triclinic CoGePd2Sb7 (P1, No. 1) was studied in HSE06, where its theoretical VBM–CBM gap equals 0.00 eV. The Cu_Mn defect in rhombohedral C2MgMnO6 (R-3, No. 148) (1/4 substitution) was studied in PBEsol (remark: doubtful: the moment doesn't fit the electron count, so bands are partly filled on this k-mesh), where its net spin magnetisation per cell equals 15.17 Bohr magnetons and its largest single-site spin moment (m_max) equals 4.211 Bohr magnetons. A (10-10)-oriented surface of rhombohedral Cu5Mg (R32, No. 155) (slab thickness = 6.5 Å) was studied in HSE06, where its electronic density of states near the Fermi level (within about 0.2 eV) equals 0.289 states/eV per atom. A (10-11)-oriented surface of rhombohedral Pt2Sn5 (R-3m, No. 166) (slab thickness = 11.7 Å) was studied in HSE06, where its electron work function equals 4.25 eV. A (001)-oriented surface of orthorhombic AgHfSc (Pnma, No. 62) (slab thickness = 18.1 Å) was studied in WC, where its theoretical VBM–CBM gap equals 0.00 eV. A neutral Ta vacancy (17-fold site) in Ta5BGe3 (P63/mcm) (36-atom cell, from the pure elements) was studied in r²SCAN, where its E_form equals 2.14 eV. Within r²SCAN+rVV10, orthorhombic ordered TiW0.5Mo0.5Te4 (Pmm2, No. 25) is found to have an electronic density of states near the Fermi level (within about 0.4 eV) of 0.627 states/eV per atom. Within r²SCAN+D3(BJ), the V_Zn^{×} defect (site 1 of 3) in tetragonal ordered CaZn2Ge0.5Si1.5 (P-4m2, No. 115) (30-atom simulation cell) is found to have an electronic density of states near the Fermi level (within about 0.4 eV) of 0.227 states/eV per atom. Within r²SCAN, the H_i^{×} defect in rhombohedral AlO6ScV2 (R3, No. 146) (40-atom cell, chemical potentials of the pure elements) (remark: doubtful: the cells may differ in a second way, such as a distortion that only some of them made, so their differences needn't come from the stated change) is found to have an E_form of 0.61 eV. tetragonal AgCu2Pt (I4/mmm, No. 139) was studied in vdW-DF2, where its electronic density of states near the Fermi level (within about 0.4 eV) equals 0.283 states/eV per atom. A (11-20)-oriented surface of rhombohedral AuCMn2 (R-3m, No. 166) (slab thickness = 5.8 Å) was studied in HSE06, where its magnetic moment equals 1.72 Bohr magnetons per atom. Within HSEsol, a (11-20)-oriented surface of trigonal As2BaLaNi2 (P-3m1, No. 164) (slab thickness = 8.2 Å) is found to have an electronic density of states near the Fermi level (within about 0.2 eV) of 0.523 states/eV per atom. Within r²SCAN, tetragonal MoPt3 (I4/mmm, No. 139) is found to have an atomic volume of 15.2 Å^3/atom. Cd2Zn6Se5STe2 (Cm) was studied in r²SCAN, where its atomic volume equals 25.2 Å^3/atom. Within r²SCAN, the V_Cs^{×} defect in tetragonal Bi2Cs2Lu2S (I4/mmm, No. 139) (35-atom cell, chemical potentials of the pure elements) is found to have an E_form of 1.81 eV. Al3BAs4 (Cm) was studied in GFN1-xTB (tight binding), where its atomic volume equals 19.3 Å^3/atom. Within PBEsol, the (110) surface of ZrAu2Ga (Fm-3m) (7.0 Å film) (remark: doubtful) is found to have an electronic density of states near the Fermi level (within about 0.2 eV) of 0.709 states/eV per atom. Rb2NaRhF6 (Fm-3m) was studied in r²SCAN+D3(BJ), where its atomic volume equals 14.9 Å^3/atom. Experimentally, Rb2NaRhF6 (Fm-3m) has a volume of 15.31 Å³/atom (diffraction). Within r²SCAN+D3(BJ)-ATM, the Li_i^{×} defect in rhombohedral Cl6Li2RbY (R-3, No. 148) (40-atom simulation cell) is found to have a net spin magnetisation per cell of 1 Bohr magnetons and a largest single-site spin moment (m_max) of 0.165 Bohr magnetons. Within HSE06, Ga substituting for Sn (site 2 of 4) in Sn8GeSi7 (P-4) (1 in 16) is found to have a theoretical maximum bandgap in the neighbourhood of the Fermi energy of 0.524 eV and a theoretical occupied-unoccupied gap of 0.000 eV. The P_O defect (site 2 of 2) in rhombohedral AlO6Sc3 (R-3, No. 148) (1/24 substitution) was studied in HSE06, where its theoretical maximum bandgap in the neighbourhood of the Fermi energy equals 2.229 eV, its theoretical occupied-unoccupied gap equals 1.617 eV, its net spin magnetisation per cell equals 1 Bohr magnetons and its largest single-site spin moment (m_max) equals 0.456 Bohr magnetons. Within r²SCAN, monoclinic Co4FeNiPd2 (Cm, No. 8) is found to have a magnetic moment of 1.47 Bohr magnetons per atom. tetragonal AuBr4Cl2CuRb2 (I4/mmm, No. 139) was studied in DSH, where its theoretical maximum bandgap in the neighbourhood of the Fermi energy equals 2.142 eV and its theoretical occupied-unoccupied gap equals 1.155 eV. Within SevenNet-0 (machine-learned potential), the W_Mo defect in D019 Co3Mo (1/6 substitution) is found to have a substitution energy E_sub of -0.23 eV. Within LDA, a (10-10)-oriented surface of hexagonal Ga2Mg6Mn (P-62m, No. 189) (slab thickness = 6.9 Å) (remark: not the ground state) is found to have a magnetic moment of 0.40 Bohr magnetons per atom. Pb substituting for Tl in PdAgTl2Cl6 (Fm-3m) (1 in 8) was studied in r²SCAN+rVV10, where its electronic density of states near the Fermi level (within about 0.4 eV) equals 0.255 states/eV per atom. Within HSE06+D3(BJ), hexagonal ordered NbSe1.5Te0.5 (P-6m2, No. 187) is found to have an electronic density of states near the Fermi level (within about 0.4 eV) of 0.670 states/eV per atom. The (001) surface of PtAu5Cu6 (Immm) (11.8 Å film) was studied in r²SCAN+SOC (remark: doubtful), where its electronic density of states near the Fermi level (within about 0.2 eV) equals 0.300 states/eV per atom. A (100)-oriented surface of orthorhombic NbRu2Ta2W (Cmmm, No. 65) (slab thickness = 4.4 Å) was studied in PBEsol, where its electronic density of states near the Fermi level (within about 0.2 eV) equals 0.904 states/eV per atom. Sb substituting for Si in chalcopyrite ZnSiP2 (I-42d) (1 in 8) was studied in r²SCAN+SOC, where its substitution energy E_sub equals 2.41 eV. Within HSE06, the (11-20) surface of KNaCu2Te2 (P-3m1) (6.6 Å film) is found to have a theoretical minimum direct band gap of 2.431 eV. A sheet of NaOsOCl4 (C2/m) (2 layers) was studied in HSE06+D3(BJ) (remark: doubtful: this k-mesh is coarse for a metal), where its electron work function equals 7.16 eV.